Simulation summary

TiS2 in Pa-3 by rSCAN => density of states within about 0.4 eV of the Fermi level 0.502 states/eV per atom
C20H16Br4InS8Se8 in P-1 by rev-vdW-DF2 => density of states within about 0.4 eV of the Fermi level 0.069 states/eV per atom
orthorhombic CoIn₂ in Fddd, orthorhombic by HSE12s => density of states within about 0.4 eV of the Fermi level 0.448 states/eV per atom
tetragonal Al₄MnRh₂ in P4/mmm, tetragonal, same cell size and shape as MnRh₂Cd₄ by BLYP => density of states within about 0.4 eV of the Fermi level 0.563 states/eV per atom, largest spin moment on one atom 3.235 μB
Nb3VAu2 in P-1 by MS-B86bl => density of states within about 0.4 eV of the Fermi level 0.703 states/eV per atom
trigonal Ge₁₀PbSn₅ in P3m1, trigonal, -1% biaxial strain parallel to (0001) by DFT (PBEsol) => density of states within about 0.4 eV of the Fermi level 0.147 states/eV per atom, mean in-plane stress, positive in tension -1.226 GPa
tetragonal LaMn₂O₇Sr₂ in I4mm, tetragonal, AFM, alternating (100) planes by DFT (r2SCAN) => density of states within about 0.4 eV of the Fermi level 0.091 states/eV per atom, largest spin moment on one atom 3.317 μB, energy relative to the ferromagnetic start 1.72 meV per Mn atom; vs lab value: LaMn2O7Sr2 (bilayer Ruddlesden-Popper, tetragonal, type-A AFM, I4/mmm): ordered moment = 2.63 μB (for Mn, 20 K, single crystal neutron diffraction)
orthorhombic ordered VMo₀.₅W₀.₅S₄ in Pmm2, orthorhombic, same cell size and shape as Ta₂MoWS₈ by DFT (LDA) => density of states within about 0.4 eV of the Fermi level 0.546 states/eV per atom
Fe3AlSiGe in P4mm by DFT (r2SCAN) => density of states within about 0.4 eV of the Fermi level 0.602 states/eV per atom, energy relative to the P4/mmm order -6.614 meV/atom
Al in R-3m by DFT (LDA) => density of states within about 0.4 eV of the Fermi level 0.239 states/eV per atom
Ca2LaYAl4Si4 in C2/m by SOGGA11 => density of states within about 0.4 eV of the Fermi level 0.424 states/eV per atom
TiW in I41/amd by r2SCAN-L => density of states within about 0.4 eV of the Fermi level 1.424 states/eV per atom